crystal	symmetry	functional	remark	result	expt.
Au3 Cu1	No. 59	SevenNet-l3i5 (machine-learned potential)	-	volume 16.8 Å³ per atom	Au3 Cu1 (Pm-3m): volume = 15.76 Å³/atom (diffraction)
CaHf2Pt3	P4/mmm	PBEsol	-	formation energy -1.00 eV per atom	-
tetrachloromethane	No. 36	optB88-vdW	-	hole mass (harmonic mean over directions) 1.633 m_e	-
C1 Ni2 P2 Sr2	No. 12	optB88-vdW	doubtful: it includes the strain energy of another functional's geometry	formation energy -0.63 eV per atom	-